PET-MAD-S 1.6 (machine-learned potential) predicts that rhombohedral GaAlNP (R3m) (at 4 GPa) has a volume of 15.0 Å³/atom. DFT (PBE) predicts that rhombohedral Sb3As (R-3m) (+1.5% biaxial strain in the (0001) plane) has a volume of 30.1 Å³/atom. DFT (PBE) predicts that monoclinic Hf3CN2 (C2/m) (C2/m order with 44% unlike pairs) has a volume of 12.0 Å³/atom. PW91 gives trigonal Ir2AlSi2 (P-3m1) a volume of 15.1 Å³/atom. DFT (PBEsol) predicts that orthorhombic AuAlF4 (Cmmm) has a volume of 14.2 Å³/atom. r²SCAN+D3(BJ) gives rhombohedral PI3 (R-3) a volume of 39.6 Å³/atom. DFT (PBEsol) predicts that monoclinic Ag3Cu3Sn2 (Pm) (-1.5% biaxial strain in the (001) plane) has a volume of 15.9 Å³/atom. MACE-MPA-0 (machine-learned potential) gives orthorhombic Pb2ZrTiO6 (Amm2) (remark: doubtful: it relaxed to a cell whose proportions differ from the given one's by over 8%) a volume of 14.9 Å³/atom. In experiments on Ag (P63/mmc), the volume is 18.04 Å³/atom (diffraction). optB88-vdW gives 4H-Ag (P63/mmc) a volume of 17.5 Å³/atom. PET-OMAD-S (machine-learned potential) predicts that trigonal GaSbBN3 (P3m1) has a volume of 10.9 Å³/atom. DFT (r2SCAN) predicts that trigonal InGaAlN3 (P3m1) has a volume of 12.4 Å³/atom. DFT (PBEsol) predicts that tetragonal ZrTi4N5 (I4/m) has a volume of 9.9 Å³/atom. PET-OMat-S (machine-learned potential) gives orthorhombic AgCuZrS3 (Cmcm) a volume of 18.8 Å³/atom. MACE-MPA-0 (machine-learned potential) predicts that rhombohedral TaNbFe4Ga2 (R-3m) has a volume of 13.2 Å³/atom. rev-vdW-DF2 predicts that PtSeTe (P3m1) has a volume of 22.6 Å³/atom. MACE-MPA-0 (machine-learned potential) gives tetragonal ReMoO6 (P4/mmm) (+2% uniaxial strain along [100]) a volume of 14.2 Å³/atom. MACE-MPA-0+D3(BJ) (machine-learned potential) predicts that orthorhombic Sr2ZrTiO6 (Amm2) has a volume of 13.3 Å³/atom. Measurements on Si3N4 (P63/m) find a volume of 10.40 Å³/atom (295 K, diffraction). non-SCC DFTB (tight binding) gives willemite-II Si3N4 a volume of 9.5 Å³/atom. DFT (PBE) predicts that cubic InIr (Pm-3m) has a volume of 17.4 Å³/atom. DFT (PBE) gives GaAl2P3 (P3m1) a volume of 20.9 Å³/atom. Experiment gives CuCrO2 (R-3m) a volume of 10.91 Å³/atom (diffraction). DFT (PBEsol) predicts that monoclinic CuCrO2 (C2/m) has a volume of 10.5 Å³/atom. SevenNet-l3i5 (machine-learned potential) gives monoclinic Ti2TaVC4 (C2/m) (-4.5% biaxial strain in the (001) plane) a volume of 9.6 Å³/atom. DFT (PBEsol) predicts that monoclinic BaGa2O4 (Cc) has a volume of 15.7 Å³/atom. Measurements on Cs2NaYCl6 (Fm-3m) find a volume of 30.97 Å³/atom (diffraction). vdW-DF2 gives double perovskite Cs2NaYCl6 a volume of 32.3 Å³/atom. PET-MAD-S 1.6 (machine-learned potential) gives Cd3Zn3S4Se2 (P3m1) (-3% biaxial strain in the (0001) plane) a volume of 22.5 Å³/atom. DFT (PBE) gives TiWO5 (Pm) a volume of 13.3 Å³/atom. DFT (r2SCAN) gives orthorhombic SnSi3Ge4 (Amm2) (-1.2% biaxial strain in the (001) plane) a volume of 22.7 Å³/atom. Experiment gives Hf (P63/mmc) a volume of 22.35 Å³/atom (diffraction). DFT (PBEsol) predicts that omega-Hf has a volume of 21.5 Å³/atom. DFT (PBEsol) predicts that tetragonal Cs2CaF4 (I4/mmm) has a volume of 21.0 Å³/atom. DFT (PBE) predicts that cubic Cd4Te3Se (P-43m) (-0.5% biaxial strain in the (111) plane) has a volume of 34.4 Å³/atom. Measurements on CuGaS2 (I-42d) find a volume of 18.72 Å³/atom (diffraction). MS2 predicts that CuGaS2 (P63/mmc) has a volume of 19.3 Å³/atom. In experiments on unstrained PbTiO3 (I4/m), the volume is 14.65 Å³/atom (293 K, diffraction). DFT (PBEsol) gives pre-perovskite PbTiO3 (+2.25% biaxial strain in the (001) plane) a volume of 15.0 Å³/atom.